In2KCsCl6 [#146]
functional: DFT-r2SCAN
calculated band gap: 2.31 eV

YRbF4 [#123]
functional: DFT-r2SCAN
density: 4.287 g/cm³
mean distance to the nearest neighbour: 2.381 Å
lattice constant a: 3.849 Å
lattice constant c: 6.547 Å
mean distance from the Rb site to its 8 nearest neighbours: 2.786 Å

InAgSeS [#6]
functional: DFT-PBEsol
density of states within about 0.4 eV of the Fermi level: 0.094 states/eV per atom
shear modulus (Hill average): 13.03 GPa
Young's modulus (Hill average): 36.17 GPa
highest zone-centre vibration of the computed cell: 333.5 cm⁻¹
energy of mixing from AgInS2 and AgInSe2 in the Pmn21 structure: 2.680 meV/atom
Poisson's ratio (Hill average): 0.388

AlMgSr [#129]
functional: DFT-HSE06
remark: without LO-TO splitting
highest zone-center phonon frequency: 242 cm⁻¹

Ir5Co [#123]
functional: DFT-PBEsol
bulk modulus: 353 GPa

Ru2Zn3Y [#65]
functional: DFT-r2SCAN
lowest optical phonon at the zone centre (negative if imaginary): 31.28 cm⁻¹

Mg2SiO4 [#36]
functional: HSE06+BSE
refractive index at 589 nm with excitons: 1.799
measured: Mg2SiO4 (forsterite): refractive index = 1.67 (at 589 nm, single value for birefringent crystal)

NiMoTi2 [#225], constrained to the Ti2MoAl lattice
functional: DFT-PBEsol
density of states within about 0.2 eV of the Fermi level: 0.584 states/eV per atom
mean Fermi velocity: 3.120 10⁵ m/s
largest spin moment on one atom: 0.000 μB
Drude plasma energy (mean over directions): 3.262 eV
resistivity times mean free path, ρλ (mean over directions): 16.52 10⁻¹⁶ Ω m²

Ag2WTe4 [I-42m]
functional: BEEF-vdW
elastic constant C13: 4.18 GPa
elastic constant C33: 12.37 GPa
elastic constant C44: 6.11 GPa
Poisson's ratio (Hill average): 0.211

CSi3 [#187], (0001)-plane biaxial strain: +2.25%
functional: PET-OMat-S (machine-learned potential)
lowest optical phonon at the zone centre (negative if imaginary): 92.25 cm⁻¹

CsH2I [#59], under biaxial strain of +2.4% in the (001) plane, other dimensions fixed
functional: DFT-r2SCAN
mean distance to the nearest neighbour: 1.993 Å
shortest distance from Cs to its first shell of neighbours: 3.332 Å
longest distance from Cs to its first shell of neighbours: 4.230 Å

cubic SnBaO3 [#221]
functional: DFT-PBEsol
volume: 14.0 Å³ per atom
measured: volume = 13.87 Å³/atom (diffraction)